First-principles data

Task: estimate the rev-vdW-DF2 result for CN adlayer on the Co/Si-terminated CoSi(100) surface (in-plane cell area 1.17 nm²) (remark: not checked against measurements; the surface itself rearranges).
Answer: mean formation energy per adsorbate (8.5 per nm², against CH4(g), NH3(g) and H2(g)) 2.60 eV

Task: estimate the r2SCAN+rVV10 result for HfCl4 adsorbed on dried a-SiO2 substrate with strained Si exposed at the surface and free OH at 1.4 groups/nm² (A = 1.45 nm² per cell) (remark: not checked against measurements; one patch of a glass that a learned potential made; the slab has a lower form).
Answer: molecular adsorption energy (negative if bound) -1.23 eV

Q: What does rev-vdW-DF2//r2SCAN+rVV10 give for the reaction Ru(PhEt)(Et-chd) → Ru(PhEt)* + Et-chd (Ru(PhEt)(Et-chd) = (1-ethyl-1,4-cyclohexadiene)(ethylbenzene)ruthenium) on hydroxylated m-ZrO2(-111) surface (4.5 bridging OH/nm²) (A = 1.33 nm² per cell) (remark: r2SCAN+rVV10 missed its lab check on barriers; a lower path may exist; a structure isn't fully relaxed)?
A: The activation barrier (from the adsorbed state) is 2.36 eV and the transition-state energy (relative to the separated reactants) is 1.48 eV.

Q: What does GGA-PBEsol give for the molybdenum adatom on the aluminum-terminated (001) face of Al8Mo3 in the C2/m structure (ideally truncated crystal, lowest-energy surface termination, cell angle beta of 101 degrees) (remark: not checked against measurements; uses lower magnetic states in which it wasn't relaxed)?
A: The effective formation energy (against the bulk, stoichiometric crystal at 300 °C) is 0.95 eV.

Task: estimate the scalar-relativistic ωB97M-V result for an isolated pair of neutral H and N atoms (lowest electronic state found, head-on collision, by centre-of-mass energy) (remark: not checked against measurements).
Answer: distance of closest approach (at 1 eV) 0.705 Å, distance of closest approach (at 3 eV) 0.663 Å, distance of closest approach (at 10 eV) 0.572 Å, distance of closest approach (at 30 eV) 0.4484 Å, distance of closest approach (at 100 eV) 0.2928 Å and distance of closest approach (at 300 eV) 0.1625 Å

Q: What does PBE0-D3(BJ)//ωB97X-D3(BJ) give for the vapor-phase conversion of MoCl4 to Mo(N(CH3)2)Cl3 by protonolysis with HN(CH3)2 (byproduct HCl) (remark: the same calculation in ωB97M-V missed its lab check on transition metals' reaction enthalpies)?
A: The reaction enthalpy at 298 K is 10.5 kJ/mol.

Q: What does GGA-PBEsol give for orthorhombic titanium disilicide (TiSi2) in Fddd (C54-type cell with b the shortest axis and c the longest)?
A: The lattice constant a is 8.185 Å, the lattice constant b is 4.764 Å and the lattice constant c is 8.499 Å.
In experiments on it, a = 4.8, b = 8.268, c = 8.552 Å (diffraction, on the paper's own axes).

Q: What does r²SCAN give for an O vacancy in a stack of amorphous Al2O3 between Mo(110) electrodes with 6.2 more O per nm² (1.2 Å from the electrode's outer plane at interface 2, at a site bonded to 1 Al + 3 Mo, 8.9×10¹³ per cm²) (remark: one site in one model; only its sign was checked against measurements)?
A: The shift of the electron barrier (positive if the effective work function rises) is -0.06 eV.

Task: estimate the r2SCAN+rVV10 result for tetragonal (P42/nmc) Hf0.5Zr0.5O2 with Te on 3.12% of the cation sites (stress-free, one quasi-random Zr16Hf15TeO64 cell).
Answer: mean Bader charge of Te 2.51 e, mean Bader charge of Hf 2.74 e, mean Bader charge of Zr 2.70 e and mean Bader charge of O -1.35 e

Q: What does a collision-limit estimate on ωB97M-V//PBE0-D3(BJ) give for the gas-phase reaction TiCl4 → TiCl3 + Cl (remark: not checked against measurements; may be wrong, to judge by measurements)?
A: The log10 of an upper bound on the high-pressure rate constant in s⁻¹ (200 °C) is -21.3, the log10 of an upper bound on the high-pressure rate constant in s⁻¹ (300 °C) is -14.6 and the log10 of an upper bound on the high-pressure rate constant in s⁻¹ (400 °C) is -9.8.

Q: What does GGA-PBEsol give for rutile TiO2 with 2 Gd_Ti and 1 V_O per 16-f.u. cell (stress-free P1 cell, most stable atomic arrangement found, axes from the ideal rutile unit cell (a ≤ b)) (remark: the same calculation in r2SCAN+rVV10 missed its lab check; the rutile cell is partly reconstructed; the rutile cell can't hold a distortion that may lower it; the cell is polar, so this may be a frozen ferroelectric's response; undoped rutile TiO2 comes out much too soft)?
A: The soft-mode frequency along a is 43 cm-1, the soft-mode frequency along b is 43 cm-1, the soft-mode frequency along c is 58 cm-1, the soft-mode share of the ionic permittivity along a is 0.11, the soft-mode share of the ionic permittivity along b is 0.10 and the soft-mode share of the ionic permittivity along c is 0.19.

Q: What does r²SCAN give for a Ga atom (bonded to 5 O; 3.86 Å from the defect) at interstitial H (charge +1; as a hydroxyl; nearest metals Ga at 2.3 Å, Ga at 2.4 Å, Ga at 2.4 Å, Ga at 2.8 Å and Ga at 3.0 Å) in Ga2O3 in the amorphous state (remark: not checked against measurements; a learned potential made the glass; without the cell's charged background, about 0.2 eV higher per unit of positive charge; with the core hole its sign may differ)?
A: The initial-state Ga 1s binding-energy shift (relative to its element's mean in the defect-free film) is 0.28 eV and the initial-state Ga 1s binding-energy shift (relative to the same atom without the defect) is 0.08 eV.

Q: What does r2SCAN+rVV10//rev-vdW-DF2 give for the dissociation of adsorbed MoO(CH2CHCHCH2) into adsorbed Mo(CH2CHCHCH2) and O on Mo(110) (remark: this method puts whole depositions too far uphill; close to its periodic image, so may depend on the cell's size)?
A: The reaction energy (each species adsorbed separately) is 0.03 eV.

Q: What does ωB97M-V/SMD//B3LYP-D4 with no outer waters give for Cu(H2PO4)(H2O)5⁺ (aq) (octahedral, doublet, ligand bound by 1 phosphoryl O, protonated at phosphoryl O ×2; ligand, in any protonation state: phosphate)?
A: The Wiberg bond order from Cu to the ligand's phosphoryl O is 0.22, the lowest Wiberg bond order from Cu to water is 0.07 and the highest Wiberg bond order from Cu to water is 0.18.

Q: What does CCSD(T)//ωB97X-D3(BJ) give for the gas-phase dissociative electron attachment e⁻ + BBrI → BI⁻ + Br (remark: not checked against measurements)?
A: The thermochemical threshold energy at 0 K is 2.23 eV.

Task: estimate the GGA-PBEsol result for wurtzite AlN alloyed with Mg and V at 8.33% and 4.17% of the cation sites, respectively (fully relaxed, single Al42Mg4V2N48 SQS) (remark: not checked against measurements).
Answer: lattice constant a 3.138 Å and lattice constant c 4.997 Å

Q: What does PBEsol on HSE06 geometries give for a vacant carbon site complexed with a vacant silicon site in 3C-carborundum in F-43m (3C polytype, charge 0, spin 1, about C3v symmetry, nucleus: C with 4 Si at 1.88 to 1.91 Å, 2.98 Å from the atom with the most spin, mean of 3 alike)?
A: The isotropic ¹³C hyperfine coupling a is 5.14 MHz, the axial ¹³C hyperfine coupling b (A∥ = a + 2b) is 1.51 MHz and the net spin on the atom (in its Voronoi cell) is 0.028 electrons.

Q: What does RPBE//rev-vdW-DF2 give for NH2 adsorbed on Ru(0001) precovered with 2.0 tmm per nm² (1.02 nm² cell, tmm: trimethylenemethane) (remark: the same calculation in rev-vdW-DF2 missed its lab check on clean surfaces)?
A: The formation energy (against NH3(g) and H2(g)) is -0.03 eV and the change in adsorption energy from the clean surface (positive if weaker) is 0.15 eV.

Q: What does PBEsol + defect scattering theory give for off-center H on Ru's site in RuSi in Pm-3m (remark: not checked against measurements)?
A: The residual resistivity in the dilute limit is 3.88 μΩ cm per at.%.

Task: estimate the transition-state theory on optB88-vdW//r2SCAN+rVV10 result for the reaction O-H* + SiMe3(NMe2) → O-SiMe3* + HNMe2 (SiMe3(NMe2) = (dimethylamino)trimethylsilane) on amorphous MoO3 with 4.1 OH/nm² (model of the native oxide on Mo) (10 Pa gas pressure, 1.46 nm² cell) (remark: r2SCAN+rVV10 missed its lab check on sticking probabilities; a lower, reacted state exists; an electron probably moves on adsorption; from a constrained structure, not a true saddle; one patch of a glass that a learned potential made; the adsorbed molecule is an ion; with estimated vibrations).
Answer: log10 of the net rate per site in s⁻¹, ignoring competing reactions (150 °C) 3.6, log10 of the net rate per site in s⁻¹, ignoring competing reactions (250 °C) 2.4, log10 of the net rate per site in s⁻¹, ignoring competing reactions (350 °C) 1.6 and log10 of the net rate per site in s⁻¹, ignoring competing reactions (450 °C) 1.0

Q: What does rev-vdW-DF2 give for C2H4* ⟶ CH2CH* + H* at the Si-terminated (011) facet of IrSi (lattice constants b < a < c) (remark: this method missed its lab check)?
A: The activation barrier from the adsorbed reactant is 0.71 eV and the energy of the transition state relative to the gas-phase reactant is -0.45 eV.

Task: estimate the CCSD(T)//ωB97X-D3(BJ) result for the gas-phase electron-impact dissociative ionization e + MoClBr3 → MoClBr2⁺ + Br + 2e (remark: not checked against measurements; some of this molecule's thresholds have a large triples correction).
Answer: thermochemical threshold energy at 0 K 11.53 eV

Q: What does LDA + Kubo-Greenwood on PBEsol geometries give for randomly placed Cu vacancies in Cu3Al in Pmmn (6.2 per 100 lattice sites, or 8% of the Cu sites, atoms at rest, averaged over directions) (remark: not checked against measurements; a cell changed shape, which a film might not allow)?
A: The residual resistivity is 15.0 μΩ cm and the residual resistivity per defect concentration is 2.4 μΩ cm per % of sites.

Task: estimate the GGA-PBEsol result for cubic elemental silicon (Si) in Fd-3m ((111)[11-2] shear with a fixed superimposed hydrostatic pressure of 8 GPa, other stresses relaxed to their hydrostatic values, stress and strain in excess of the hydrostatic preload) (remark: not checked against measurements).
Answer: ideal shear strength (first peak of the true stress) 5.21 GPa and engineering shear strain at the peak stress 21 %

Task: estimate the r2SCAN-D4/SMD//B3LYP-D4 result for the oxidative attack of the HO2⁻ ion in water on the Si–Si bond of SiF2-Si at a (100)-type edge of the hydrogen-terminated Si10 cage model of silicon (3 additional explicit water molecules, 1 M etchant, stepwise oxidation) (remark: this method missed its lab check; no saddle was found, so a constrained structure stands in for it).
Answer: Gibbs energy of the first transition state relative to the separated reactants (Si-O forms, 25 °C) 26.1 kJ/mol

Task: estimate the LDA result for ZrO2 in the tetragonal P42/nmc structure with Co replacing 3.12% of the cations, charge-balanced by vacancies on 1.56% of the O sites (fully relaxed, single Zr31CoO63 SQS) (remark: not checked against measurements).
Answer: mean optical permittivity 5.62

Q: What does HSE06 on r2SCAN+rVV10 geometries give for Mg-Zr co-doped h-BN-like GaN (8.33% Mg, 8.33% Zr of cation sites), constrained to be planar (fully relaxed, single Ga40Mg4Zr4N48 SQS) (remark: not checked against measurements)?
A: The highest filled level relative to the wurtzite phase's (aligned at the anions) is 0.55 eV and the lowest empty level relative to the wurtzite phase's (aligned at the anions) is -0.01 eV.

Q: What does r²SCAN give for an O atom (bonded to 4 In; 3.45 Å from the defect) at an O vacancy holding one H (charge -1; as H on metal; the missing O was bonded to 3 In; nearest metals In at 1.4 Å, In at 1.9 Å, In at 2.3 Å, In at 3.1 Å and In at 3.8 Å) in amorphous In2O3 (remark: not checked against measurements; a learned potential made the glass; metals trap two of the electrons, and in HSE06 such forms are almost never as stable as charge +1; without the cell's charged background, about 0.2 eV higher per unit of positive charge; with the core hole its sign may differ)?
A: The initial-state O 1s binding-energy shift (relative to its element's mean in the defect-free film) is 0.11 eV and the initial-state O 1s binding-energy shift (relative to the same atom without the defect) is 0.07 eV.

Q: What does r²SCAN give for Gd/F co-substituted polar orthorhombic ZrO2, Gd at 6.25% of the cation sublattice and F at 3.12% of the anion sublattice (zero external stress, one special quasi-random Zr30Gd2O62F2 cell, domain-wall-free switching with interchange of the spacer and polar layers) (remark: not checked against measurements)?
A: The switching barrier is 47.0 meV per formula unit, the energy of the reversed state relative to the start, with the dopants left in place is 29.4 meV per formula unit and the spontaneous polarization (half the charge switched along c) is 47.5 μC/cm².

Q: What does r²SCAN give for 3C-SiC (space group F-43m) doped with 3.0×10²¹ cm⁻³ Sb occupying 6.25% of the Si sites (neutral dopants in a periodic supercell, undoped r2SCAN lattice parameters, without SOC) (remark: not checked against measurements)?
A: The band velocity relative to the undoped band's (corrected for the array's band folding, at the Fermi surface) is 0.99, the spectral weight kept by the unfolded band (at the Fermi surface) is 99 %, the share of the band on Sb (at the Fermi surface) is 14 % and the share of the band on the replaced atom before doping (at the Fermi surface) is 4.7 %.

Task: estimate the PBEsol on r2SCAN geometries result for the mean line of the regular Al atoms 3 to 5.5 Å from the metal in the amorphous Al2O3 in a stack of amorphous Al2O3 layer contacted on both sides by Pt(111) (remark: one small model of the interface; the frozen core made Al's shifts 12% off in test molecules).
Answer: standard deviation over atoms of the initial-state Al 2p shift 0.40 eV

Q: What does r2SCAN+rVV10 give for the band of the symmetric Al-O stretch of OH bonded to two Al (mixed with the skeletal bend at Al bonded to five O; one mode per cell) on amorphous Al2O3 slab bearing 7.2 OH per square nanometer of surface (in-plane cell area of 1.1 nm²) (remark: such values missed their lab check in r2SCAN+rVV10; one small patch, and a learned potential made the glass; less sure, as it couples to atoms that were held)?
A: The harmonic wavenumber is 632 cm-1.